First-principles data

Crystal & Symmetry & Functional & Result & lab value \\
\hline
K2CdMnCl6 & Fm-3m & HSE & calculated least direct gap 3.37 eV & - \\
CeCuInS3 & Cmcm & HSE & calculated least direct gap 1.15 eV; calculated band gap with spin-orbit coupling 0.94 eV & - \\
Yb4Ra3O9 & R32 & HSE & calculated least direct gap 4.25 eV & - \\
GaOF & Pmmn & r²SCAN+rVV10 & calculated least direct gap 3.90 eV & - \\
VTl2LiCl5 & Cmc2_1 & HSE & calculated least direct gap 2.89 eV; calculated band gap with spin-orbit coupling 2.48 eV & - \\
HgCu2Rb2Cl6 & C2/m & HSE & calculated least direct gap 1.54 eV; calculated band gap with spin-orbit coupling 1.53 eV; calculated least direct gap with spin-orbit coupling 1.53 eV & - \\
HfAgGeO5 & C2/c & r²SCAN & calculated least direct gap 0.94 eV; calculated band gap with spin-orbit coupling 0.83 eV & - \\
FeThAsN & P4/nmm & HSE & calculated least direct gap 1.02 eV; calculated band gap with spin-orbit coupling 1.02 eV & - \\
C4H8N2O3 & P21 & HSE & calculated least direct gap 6.14 eV; calculated band gap with spin-orbit coupling 5.97 eV & optical gap 4.95 eV (powder, 300 K, optical absorption onset) \\
CuSrF6 & R-3m & HSE & calculated least direct gap 0.87 eV & - \\
potassium hexafluororhenate(IV) (K2ReF6) & P-3m1 & GW (G0W0@r²SCAN) & calculated least direct gap 6.13 eV; quasiparticle weight at valence top 0.83; quasiparticle weight at conduction bottom 0.82 & - \\
NbP3O9 & Cc & HSE & calculated least direct gap 2.05 eV & - \\
Y4CaS7 & Cm & HSE & calculated least direct gap 2.37 eV; calculated band gap with spin-orbit coupling 1.94 eV & - \\
SnZnBa2S5 & Cmc2_1 & HSE & calculated least direct gap 1.48 eV; calculated band gap with spin-orbit coupling 1.47 eV; calculated least direct gap with spin-orbit coupling 1.47 eV & - \\
C14H10N2O & P2_1 & HSE & calculated least direct gap 2.97 eV; calculated band gap with spin-orbit coupling 2.96 eV & - \\
AuAg2RbS2 & C2/m & r²SCAN+rVV10 & calculated least direct gap 2.34 eV; calculated band gap with spin-orbit coupling 1.71 eV & - \\
NH4PH2S2 & Cmme & HSE & calculated least direct gap 4.19 eV; calculated band gap with spin-orbit coupling 4.13 eV & - \\
RhCrGaO6 & P4_2nm & HSE & calculated least direct gap 0.40 eV & - \\
2H-TaLiSe2 & - & HSE & calculated least direct gap 1.81 eV; calculated band gap with spin-orbit coupling 0.99 eV; calculated least direct gap with spin-orbit coupling 1.56 eV & - \\
Mn3Mg2O8 & R-3m & HSE & calculated least direct gap 3.65 eV & - \\
Rb3CrF7 & P4/mbm & HSE & calculated least direct gap 2.66 eV & - \\
BiBa7Se5 & Cmcm & HSE & calculated least direct gap 0.14 eV & - \\
ZnLi6O4 & P4_2/nmc & HSE & calculated least direct gap 5.50 eV; calculated band gap with spin-orbit coupling 5.50 eV & - \\
LaYTe3 & Cmcm & HSE & calculated least direct gap 1.06 eV; calculated band gap with spin-orbit coupling 0.37 eV; calculated least direct gap with spin-orbit coupling 0.93 eV & - \\